DFT results

Within HSE06@PBE, Ga-site Al in rhombohedral ordered In1.5Ga0.5O3 (space group R3, rhombohedral) (1 in every 4 substituted) is found to have a calculated largest spacing between adjacent energy levels near the Fermi level of 2.706 eV and a calculated energy gap between occupied and unoccupied states of 2.706 eV.
Within PBEsol, tetragonal ordered Ga0.2Al0.8As (space group I-4, tetragonal) is found to have an atomic volume of 23.0 Å³/atom.
Within HSE06, Pb2OFCl (space group Cmme) is found to have a calculated E_gap of 3.63 eV.
monoclinic Sn2GeCSi4O16 (space group C2, monoclinic) was studied in revTPSS (remark: doubtful: it includes the strain energy of another functional's geometry), where its formation energy per atom equals -2.02 eV atom⁻¹.
Neutral interstitial H in cubic GeC7 (space group P-43m, cubic) (64-atom supercell, Ge-rich conditions) was studied in MACE-MPA-0 (machine-learned potential), where its formation energy E_f equals 0.93 eV.
Ga-site Ti (4-fold site) in monoclinic AlGaO3 (space group Cm, monoclinic) (1 in every 6 substituted) was studied in PBEsol, where its net spin magnetization integrated over the cell equals 0.958 Bohr magnetons.
Within PBE, the (10-10) face of hexagonal close-packed yttrium (film 12.5 angstroms in thickness) is found to have a DOS within ~0.2 eV of E_F of 1.841 states/eV per atom.
The (110) surface of zinc-blende InP (space group F-43m) (8.4 Å film) was studied in PET-OMat-S (machine-learned potential), where its E_surf equals 0.57 J m⁻². When it is measured, the surface energy is 0.86 J/m² ((110) face, fracture surface energy).
Within r²SCAN, monoclinic InSc5N6 (space group C2/m, monoclinic) is found to have an average electron effective mass of 0.33 mₑ.
Within PBE, rhombohedral gallium trifluoride (space group R-3c, rhombohedral) is found to have an atomic volume of 12.5 Å³/atom. Experiment gives it a volume of 11.77 Å³/atom (293 K, diffraction).
Within PBEsol, a neutral vacancy on the O sublattice (site 2 of 2) in tetragonal magnesium tantalate (space group P4_2/mnm, tetragonal) (36-atom supercell, referenced to the pure elements) is found to have a formation energy E_f of 6.68 eV.
Within SevenNet-l3i5 (machine-learned potential), ferroelectric lithium tantalate (space group R3c, rhombohedral) is found to have an atomic volume of 10.9 Å³/atom. When it is measured, the volume is 10.56 Å³/atom (diffraction).
rhombohedral ZnSc2GeO6 (space group R3, rhombohedral) was studied in revPBE, where its calculated largest spacing between adjacent energy levels near the Fermi level equals 3.396 eV and its calculated energy gap between occupied and unoccupied states equals 3.396 eV.
Within LDA, the (010) surface of CaHfPt2 (space group Amm2) (5.1 Å film) is found to have a mean nearest-neighbor separation of 2.681 Å, a distance between the top and bottom atomic planes of the slab of 3.628 Å and a shortest nearest-neighbor distance of 2.587 Å.
Within PBE, monoclinic Mg2Li3 (space group C2/m, monoclinic) is found to have a lattice parameter a of 14.35 Å, a unit-cell parameter b of 4.803 Å, a c lattice constant of 3.028 Å, a ρ of 1.113 g cm⁻³, a mean nearest-neighbor separation of 2.938 Å and a conventional-cell β of 97.06 degrees.
A (100) surface slab of ordered Mg0.5Zn0.5F2 (~13 Å thick ({110} of the parent tetragonal lattice), outermost F replaced by Cl) was studied in PBE, where its IP equals 6.91 eV.